Simulation summary

When unstrained AgCdVO4 (Pnma) is measured, the volume is 13.29 Å³/atom (diffraction). We ran SevenNet-0 (machine-learned potential) on silver cadmium vanadium oxide (AgCdVO$_{4}$) [Pnma] (-1.2% uniaxial strain along [001]) and found that its volume per atom is 14.0 Å^3/atom.
When LaTiNO$_{2}$ [Pmma] (at 10 GPa) is calculated with MACE-MPA-0 (machine-learned potential), the volume per atom is 11.9 Å^3/atom.
We ran PBE+D3 on ordered In$_{0.5}$Ga$_{0.5}$P$_{0.5}$Sb$_{0.5}$ [R3m] (remark: doubtful: it includes the strain energy of another functional's geometry) and found that its formation energy from the elements is -0.10 eV per atom.
We ran revPBE on a 2D form of Ge$_{4}$NH$_{4}$I (remark: doubtful: it includes the strain energy of another functional's geometry) and found that its formation energy from the elements is 0.31 eV per atom.
We ran PBE0@PBE on ordered AlTe$_{0.5}$Se$_{0.25}$S$_{0.25}$ [P3m1] (+1.6% biaxial strain in the (0001) plane, other dimensions held) and found that its calculated E$_{g}$^dir is 2.296 eV.
In the lab, GaP (F-43m) shows a volume of 20.24 Å³/atom (diffraction). When 2H-GaP is calculated with PET-MAD-S 1.6 (machine-learned potential), the volume per atom is 20.2 Å^3/atom.
When hcp Ru [P6$_{3}$/mmc] (-2.4% biaxial strain in the (10-10) plane, other dimensions held) is calculated with GFN1-xTB (tight binding) (remark: without LO-TO splitting), the highest-frequency Γ mode without LO–TO splitting is 262 cm-1.
We ran PBE+D3(BJ) on AlBN$_{2}$ [P$\bar{3}$m1] (at 0.5 GPa) and found that its lattice parameter a is 2.866 Å, its lattice constant c is 13.48 Å, its crystallographic density D$_{x}$ is 2.280 g cm⁻³, its mean NN distance is 1.655 Å, its shortest bond length from Al to its first coordination sphere is 1.655 Å and its distance from aluminum to the furthest atom in its first coordination sphere is 1.655 Å.
When Er2CuAl3 [R-3m] is calculated with DFT-LDA, the N(E) within ~0.2 eV of E$_{F}$ is 3.932 states/eV per atom, the spin polarization around the Fermi energy is -86.67 % and the largest single-site spin moment (m$_{max}$) is 2.400 μB.
When Hg2ZnTe3 [C2] (-1% biaxial strain in the (100) plane) is calculated with DFT (PBEsol), the lattice parameter a is 7.499 Å, the lattice constant b is 4.526 Å, the lattice constant c is 9.940 Å, the crystallographic density D$_{x}$ is 8.367 g cm⁻³, the mean NN distance is 2.680 Å and the shortest bond length from Te to its first coordination sphere is 2.635 Å.
When tantalum niobium chromium nitride (TaNb$_{4}$CrN$_{6}$) [P3m1] (+0.8% uniaxial strain along [11-20]) is calculated with vdW-DF-cx, the volume per atom is 10.4 Å^3/atom.
We ran RPBE on ordered Sn$_{0.5}$Si$_{0.5}$C [P3m1] (-1.2% biaxial strain in the (0001) plane) and found that its conduction-band effective mass is 0.48 m_0.